formula; symmetry; system; observed; theory; remark; result
Ba₂AgAu₄Sb₃; P-4m2; under uniaxial strain of +1.5% in the [110] direction; -; DFT (PBEsol); -; "density of states N(E) averaged over approximately E_F ± 0.2 eV 0.274 states/eV per atom; E(ε) − E(0) 0.467 meV atom⁻¹; uniaxial normal stress (compression negative) 0.499 GPa"
ScAu₂Ga₇; I4/mmm; -; -; AM05; -; density of states N(E) averaged over approximately E_F ± 0.2 eV 0.323 states/eV per atom
Ti₆NiAs₂; P-62m; -; -; DFT (r2SCAN); -; density of states N(E) averaged over approximately E_F ± 0.2 eV 0.718 states/eV per atom
PtNb₂S₆; C2/m; -; -; GFN1-xTB (tight binding); -; density of states N(E) averaged over approximately E_F ± 0.2 eV 0.249 states/eV per atom
Hf₂Ir₂Co₂InSn; P-4m2; -; -; DFT (PBEsol); -; "density of states N(E) averaged over approximately E_F ± 0.2 eV 0.437 states/eV per atom; spin polarisation in the vicinity of the Fermi level 23.55 %; maximum atom-resolved spin moment 1.220 Bohr magnetons"
MgLu₃Rh₃Cu₂; Amm2; (001) in-plane biaxial strain of +1.6%; -; DFT (r2SCAN); -; "density of states N(E) averaged over approximately E_F ± 0.2 eV 0.408 states/eV per atom; E(ε) − E(0) 3.823 meV atom⁻¹; mean biaxial stress (tension positive) 2.351 GPa"
CoNi₃; I4/mmm; -; CoNi3 (alloy, Fm-3m): ordered moment 1.9 μB (for Co, neutron diffuse scattering); DFT (r2SCAN); -; "density of states N(E) averaged over approximately E_F ± 0.2 eV 1.151 states/eV per atom; ⟨v_F⟩ 2.838 10⁵ m/s; spin polarisation in the vicinity of the Fermi level -76.11 %; maximum atom-resolved spin moment 1.959 Bohr magnetons; local orbital moment on the most magnetic species 0.082 Bohr magnetons"
Zr₃NbMg₂C₂; P3m1; -; -; DFT (r2SCAN); -; density of states N(E) averaged over approximately E_F ± 0.2 eV 0.780 states/eV per atom
LaCoAl₆; P4/mmm; -; -; DFT-LDA; -; density of states N(E) averaged over approximately E_F ± 0.2 eV 0.418 states/eV per atom
Ti4Mn3Rh; P4/mmm; -4.5% uniaxial strain along [110]; -; DFT (PBEsol); -; "density of states N(E) averaged over approximately E_F ± 0.2 eV 0.821 states/eV per atom; E(ε) − E(0) 16.40 meV atom⁻¹; uniaxial normal stress (compression negative) -8.964 GPa"
VHfTaS₆; R3; lattice fixed to that of VHfTaSe₆; -; v2-sregTM; -; "density of states N(E) averaged over approximately E_F ± 0.2 eV 0.566 states/eV per atom; spin polarisation in the vicinity of the Fermi level 99.97 %; maximum atom-resolved spin moment 1.677 Bohr magnetons"
CaPdSnGe; R3m; -; -; PBEsol+SOC; -; "density of states N(E) averaged over approximately E_F ± 0.2 eV 0.431 states/eV per atom; ⟨v_F⟩ 5.308 10⁵ m/s"
PtNb2Te6; C2/m; -; -; r2SCAN+D3(BJ); -; density of states N(E) averaged over approximately E_F ± 0.2 eV 0.493 states/eV per atom
ZrPdAuIn; F-43m; +1% biaxial strain in the (111) plane; -; hybrid DFT (HSE06); -; "density of states N(E) averaged over approximately E_F ± 0.2 eV 0.325 states/eV per atom; ⟨v_F⟩ 7.733 10⁵ m/s"
Sr3IrO6; Fm-3m; -; -; TPSS; -; "density of states N(E) averaged over approximately E_F ± 0.2 eV 0.238 states/eV per atom; spin polarisation in the vicinity of the Fermi level 43.60 %; maximum atom-resolved spin moment 1.559 Bohr magnetons"
ordered Sr₀.₅Ca₀.₅AuGa; P-3m1; -; -; LDA (VWN); doubtful: the k-mesh, or the interpolation on it, may be too coarse; density of states N(E) averaged over approximately E_F ± 0.2 eV 0.584 states/eV per atom
NiAg₂Cu₂Al₅; Cm; -; -; MGGAC; -; density of states N(E) averaged over approximately E_F ± 0.2 eV 0.233 states/eV per atom
ZrTiV₃Ni; R3m; lattice fixed to that of ZrTiV₃Ir; -; DFT (r2SCAN); -; density of states N(E) averaged over approximately E_F ± 0.2 eV 1.010 states/eV per atom
CaPdSb; P63/mmc; -; -; r2SCAN+SOC; -; density of states N(E) averaged over approximately E_F ± 0.2 eV 0.852 states/eV per atom
YPd5Al4; P4/mmm; -1.5% uniaxial strain along [100]; -; DFT (PBEsol); -; density of states N(E) averaged over approximately E_F ± 0.2 eV 0.401 states/eV per atom
Au₄CuAg₄; I-42m; lattice fixed to that of Au₄CuIn₄; -; hybrid DFT (HSE06); -; density of states N(E) averaged over approximately E_F ± 0.2 eV 0.233 states/eV per atom
YGaSnSi; P4/mmm; (110) in-plane biaxial strain of +2%; -; SG4; -; "density of states N(E) averaged over approximately E_F ± 0.2 eV 0.412 states/eV per atom; E(ε) − E(0) 6.840 meV atom⁻¹; mean biaxial stress (tension positive) 2.834 GPa"
MoRh₃Al₂; P4/mmm; under uniaxial strain of +0.75% in the [001] direction; -; hybrid DFT (HSE06); doubtful: the average over energy may be far from the value at the Fermi level itself, and can even change the other way; density of states N(E) averaged over approximately E_F ± 0.2 eV 0.194 states/eV per atom
K₂NbBr₂I₄; I4/mmm; -; -; rVV10; -; density of states N(E) averaged over approximately E_F ± 0.2 eV 0.936 states/eV per atom
Ga₃PAs₂; Immm; lattice fixed to that of In₃PAs₂; -; rVV10; -; density of states N(E) averaged over approximately E_F ± 0.2 eV 0.710 states/eV per atom
L10 CoPt; -; -2.25% (001) biaxial strain, out-of-plane dimension fixed; CoPt (P4/mmm): ordered moment 1.7 μB (for Co, on a powder); HSE03; doubtful: the run may have ended in a false, metastable or unconverged electronic or spin state; "density of states N(E) averaged over approximately E_F ± 0.2 eV 0.434 states/eV per atom; spin polarisation in the vicinity of the Fermi level -45.84 %; maximum atom-resolved spin moment 2.417 Bohr magnetons"
NiGa2; P4/mmm; -; -; WC; -; "density of states N(E) averaged over approximately E_F ± 0.2 eV 0.485 states/eV per atom; ⟨v_F⟩ 6.698 10⁵ m/s"
Fe₃Co₄Ni₃; P3m1; -; -; optB86b-vdW; -; "density of states N(E) averaged over approximately E_F ± 0.2 eV 1.102 states/eV per atom; spin polarisation in the vicinity of the Fermi level -54.70 %; maximum atom-resolved spin moment 2.449 Bohr magnetons"
ZrCo3Ge2Si2; Pm; -; -; HSE03+SOC; -; density of states N(E) averaged over approximately E_F ± 0.2 eV 0.449 states/eV per atom
Ti₅C₃P₂; R-3m; -; -; hybrid DFT (HSE06); -; density of states N(E) averaged over approximately E_F ± 0.2 eV 0.353 states/eV per atom
HfVMoGa₄; I-4m2; -; -; r2SCAN+SOC; -; density of states N(E) averaged over approximately E_F ± 0.2 eV 0.509 states/eV per atom
Ru7Pt; Fmm2; +2% uniaxial strain along [010]; -; WC; -; density of states N(E) averaged over approximately E_F ± 0.2 eV 0.915 states/eV per atom